{"formula": "AgCd2GaTe4", "sg": "Pm", "xc": "PET-MAD-S 1.6 (machine-learned potential)", "volume per atom [Å^3/atom]": 33.3}
{"formula": "Ba3V2O8", "sg": "R-3m", "case": "[1-100] axis strained uniaxially by -1%", "xc": "PET-MAD-S 1.6 (machine-learned potential)", "volume per atom [Å^3/atom]": 15.8, "measured": "unstrained Ba3V2O8 (R-3m): volume = 15.88 Å³/atom (diffraction)"}
{"formula": "Rh2GeAs", "sg": "Pmc21", "xc": "r2SCAN meta-GGA", "volume per atom [Å^3/atom]": 15.3}
{"formula": "TaWMo3", "sg": "Cm", "case": "-3.6% biaxial strain in the (001) plane", "xc": "EAM (force field)", "volume per atom [Å^3/atom]": 15.5}
{"formula": "Gd2CN2O2", "sg": "P-3m1", "xc": "DFT (PBEsol)", "volume per atom [Å^3/atom]": 14.2}
{"formula": "Ca2FeCuO4", "sg": "C2/m", "case": "pressure: 4.5 GPa", "xc": "DFT (PBEsol)", "volume per atom [Å^3/atom]": 11.9}
{"formula": "Rh3Pd5", "sg": "I-4m2", "xc": "DFT (PBEsol)", "volume per atom [Å^3/atom]": 14.2}
{"formula": "Fe2Co5Ni", "sg": "I4/mmm", "xc": "DFT (PBEsol)", "volume per atom [Å^3/atom]": 10.6}
{"formula": "CdPbSeTe", "sg": "P4/nmm", "case": "pressure: 2 GPa", "xc": "DFT (PBEsol)", "volume per atom [Å^3/atom]": 27.4}
{"formula": "BaAuAlH6", "sg": "F-43m", "xc": "DFT (PBEsol)", "volume per atom [Å^3/atom]": 12.5}
{"formula": "ordered Ti1.5Zr0.5InC", "sg": "P-3m1", "xc": "PET-OMAD-S (machine-learned potential)", "volume per atom [Å^3/atom]": 15.4}
{"formula": "CaPt4In2Sn", "sg": "R-3m", "xc": "SOGGA", "volume per atom [Å^3/atom]": 18.0}
{"formula": "Ta3Ru4Cu", "sg": "Pmmm", "case": "[001] axis strained uniaxially by +2%", "xc": "DFT (PBEsol)", "volume per atom [Å^3/atom]": 14.9}
{"formula": "Bi3NbO7", "sg": "C2221", "case": "+1.6% biaxial strain parallel to (010)", "xc": "r2SCAN meta-GGA", "volume per atom [Å^3/atom]": 15.2}
{"formula": "Au6ZnGa", "sg": "P-6m2", "xc": "r2SCAN meta-GGA", "volume per atom [Å^3/atom]": 16.9}
{"formula": "wurtzite-stannite MgCu2SiSe4", "case": "[010] axis strained uniaxially by +0.5%", "xc": "HSE06 hybrid DFT", "volume per atom [Å^3/atom]": 22.3, "measured": "unstrained MgCu2SiSe4 (Pmn21): volume = 21.98 Å³/atom (293 K, diffraction)"}
{"formula": "MnFe2Si", "sg": "Pm-3m", "xc": "DFT (PBEsol)", "remark": "not the ground state", "volume per atom [Å^3/atom]": 10.5, "measured": "MnFe2Si (Fm-3m): volume = 10.92 Å³/atom (diffraction)"}
{"formula": "hexagonal close-packed W", "xc": "DFT-LDA", "volume per atom [Å^3/atom]": 15.7, "measured": "W (Im-3m): volume = 15.85 Å³/atom (diffraction)"}
{"formula": "ZrAg6Al", "sg": "P4/mmm", "xc": "HSE06 hybrid DFT", "volume per atom [Å^3/atom]": 18.1}
{"formula": "ordered CdPbSb1.5P0.5", "sg": "C2", "xc": "PET-MAD-S 1.6 (machine-learned potential)", "volume per atom [Å^3/atom]": 33.8}
{"formula": "In5N2Sb3", "sg": "Imm2", "xc": "r2SCAN meta-GGA", "volume per atom [Å^3/atom]": 23.6}
{"formula": "Zr6W", "sg": "R-3", "xc": "PET-OMat-S (machine-learned potential)", "volume per atom [Å^3/atom]": 22.0}
{"formula": "Ga7P4Sb3", "sg": "R3m", "xc": "r2SCAN meta-GGA", "volume per atom [Å^3/atom]": 23.8}
{"formula": "PdCo3SiGe3", "sg": "Cm", "xc": "MACE-MPA-0 (machine-learned potential)", "volume per atom [Å^3/atom]": 13.8}